First-principles data

Task: estimate the DFT-PBEsol result for the (010) surface of Nb2AsP (Imm2) (5.1 Å film).
Answer: surface energy 2.79 J/m2

Q: What does DFT-PBE give for RuRhCo2 (P4/mmm, no. 123)?
A: The density of states within about 0.2 eV of the Fermi level is 1.308 states/eV per atom, the mean Fermi velocity is 3.309 10⁵ m/s, the spin polarisation near the Fermi level is -21.29 %, the largest spin moment on one atom is 1.135 μB, the shear modulus (Hill average) is 133.2 GPa and the Young's modulus (Hill average) is 336.3 GPa.

Task: estimate the DFT (LDA) result for the (100) surface plane of ScIn2N3 (Cmc21, no. 36) (10.7 Å thick film).
Answer: electron affinity 4.62 eV

Task: estimate the DFT-r2SCAN result for Co2PtNi (Pmmm).
Answer: density of states within about 0.4 eV of the Fermi level 0.826 states/eV per atom, spin polarisation near the Fermi level -67.20 % and largest spin moment on one atom 2.060 μB

Q: What does DFT-PBE give for the (100) surface plane of MoGeSi (Cmmm, no. 65) (7.0 Å thick film)?
A: The work function is 4.23 eV.

Q: What does DFT (LDA) give for a 2D sheet of Janus PtSSe (2L)?
A: The computed band gap is 0.31 eV.

Task: estimate the revPBE result for the (001) surface plane of clausthalite (lead(II) selenide) (12.4 Å thick film).
Answer: ionization energy 4.33 eV

Q: What does DFT (LDA) give for the (010) surface plane of orthorhombic nickel germanide (Pnma, no. 62) (6.9 Å thick film)?
A: The mean distance to the nearest neighbour is 2.295 Å, the distance between the film's outermost nuclei is 5.180 Å and the shortest distance between two atoms is 2.285 Å.

Task: estimate the revPBE result for the neutral Si vacancy (site 2 of 2) in GeSi5N8 (I-4, no. 82) (28-atom cell, μi = μi(pure element)) (remark: doubtful: it includes the strain energy of another functional's geometry).
Answer: defect formation energy 9.33 eV

Task: estimate the DFT-r2SCAN result for a neutral P vacancy (site 1 of 2) in a sheet of AgP2BiSe6 (30-atom cell).
Answer: work function 5.59 eV

Task: estimate the DFT-PBEsol result for Pb8Se3STe4 (I4/mmm, no. 139).
Answer: bulk modulus 49 GPa

Q: What does MS2 give for the (11-20) surface of MnBi (P63/mmc) (8.4 Å film) (remark: doubtful: it includes the strain energy of another functional's geometry)?
A: The surface energy is 0.92 J/m2.

Task: estimate the DFT-PBEsol result for KNa5Sb2O8 (P2) (remark: doubtful).
Answer: hole mass (harmonic mean over directions) 3.613 m_e

Task: estimate the DFT-PBE result for yttria (R-3c, no. 167).
Answer: elastic constant C44 64.01 GPa, Poisson's ratio (Hill average) 0.301, longitudinal speed of sound in a polycrystal 6.614 km/s, transverse speed of sound in a polycrystal 3.526 km/s and elastic Debye temperature 478.0 K
When Y2O3 (Ia-3) is measured, the longitudinal speed of sound is 6.931 km/s (polycrystal, 99.7% dense, ultrasonic) and the transverse speed of sound is 3.712 km/s (polycrystal, 99.7% dense, ultrasonic). When Y2O3 (cubic, Ia-3) is measured, the Poisson's ratio is 0.3 (293 to 1273 K) and the Debye temperature is 465 K (single crystal).

Q: What does HSEsol give for the neutral Tl vacancy in thallium tetrafluoroaluminate (I4/mcm, no. 140) (24-site supercell)?
A: The computed widest gap near the Fermi level is 4.698 eV.

Task: estimate the DFT-PBE result for MgPd2PtN3F3 (Pm, no. 6).
Answer: density 6.482 g/cm³, mean distance to the nearest neighbour 1.931 Å, lattice constant a 6.242 Å, lattice constant b 3.082 Å, lattice constant c 7.627 Å and β of the conventional cell 112.0 °

Task: estimate the rev-vdW-DF2 result for TaMoS2Te2 (P-6m2, no. 187).
Answer: lattice constant a 3.325 Å and lattice constant c 13.58 Å

Task: estimate the DFT-PBEsol result for Co2HfSi2 (I4/mmm, no. 139).
Answer: lattice constant a 3.689 Å and lattice constant c 9.522 Å

Task: estimate the rev-vdW-DF2 result for SnBiSbTe4 (R3m, no. 160) (remark: doubtful: the gap is so narrow that the bands may be inverted).
Answer: mean electron mass 0.10 m_e

Q: What does WC give for a substitutional Ag dopant in hexagonal close-packed magnesium metal (x_Ag = 6.25%)?
A: The density of states within about 0.4 eV of the Fermi level is 0.388 states/eV per atom.

Q: What does DFT-PBEsol give for Hf5ZrTiN7 (R3m)?
A: The density of states within about 0.4 eV of the Fermi level is 0.328 states/eV per atom.

Task: estimate the DFT-PBE result for an Al dopant on a Ge site in MnNiGe (P63/mmc, no. 194) (-2% biaxial strain in the (0001) plane (indexed on the ordered cell), 25% Al doping).
Answer: lattice constant a 4.003 Å, lattice constant c 5.319 Å, mean distance from the doped site to its 3 nearest neighbours 2.311 Å and change in volume per atom -0.004 %

Task: estimate the WC result for a neutral In-on-Ga antisite in InGaAl2O6 (R3) (40-atom cell).
Answer: computed widest gap near the Fermi level 2.976 eV and computed gap between filled and empty levels 2.976 eV

Q: What does DFT-PBEsol give for a substitutional Cu dopant in elemental silver (Fm-3m, no. 225) (1 in every 27 substituted) (remark: doubtful)?
A: The density of states within about 0.4 eV of the Fermi level is 0.324 states/eV per atom.